Compound; Space group; lab value; Method; Remark; Result
CoTi4V3; Im-3m; -; DFT (r2SCAN); -; "largest atomic moment 1.99 μB; magnetisation 0.00 T; size of the spin polarisation at Fermi level 0.00 %"
AgFe2Se3; Pnma; -; DFT (r2SCAN); -; "largest atomic moment 3.33 μB; magnetisation 0.00 T; lead of parallel spins over the best other order -365 meV per magnetic atom"
CaV2O4; P-1; CaV2O4 (antiferromagnetic low-temperature phase, P21/c): ordered moment = 1.06 μB (for V, neutron powder diffraction); r²SCAN+U; -; "largest atomic moment 1.45 μB; magnetisation 0.00 T"
B5Cr2; P-3m1; -; DFT (r2SCAN); the magnetic order is undecided; "largest atomic moment 0.41 μB; magnetisation 0.00 T; size of the spin polarisation at Fermi level 0.00 %; lead of parallel spins over the best other order -4 meV per magnetic atom"
BaCrTeO6; C2; -; DFT (r2SCAN); -; "largest atomic moment 1.64 μB; magnetisation 0.00 T; lead of parallel spins over the best other order -4 meV per magnetic atom"
N3ScTi3; Pm-3m; -; DFT (r2SCAN); -; "largest atomic moment 0.23 μB; magnetisation 0.16 T; size of the spin polarisation at Fermi level 40 %; lead of parallel spins over the best other order 4 meV per magnetic atom"
CoNSr; Cmcm; -; DFT (r2SCAN); -; "largest atomic moment 1.51 μB; magnetisation 0.00 T; size of the spin polarisation at Fermi level 0.00 %; lead of parallel spins over the best other order -5 meV per magnetic atom"
Al2K12O5; F-43m; -; DFT (r2SCAN); the magnetic order is undecided; "largest atomic moment 0.12 μB; magnetisation 0.00 T; size of the spin polarisation at Fermi level 12 %"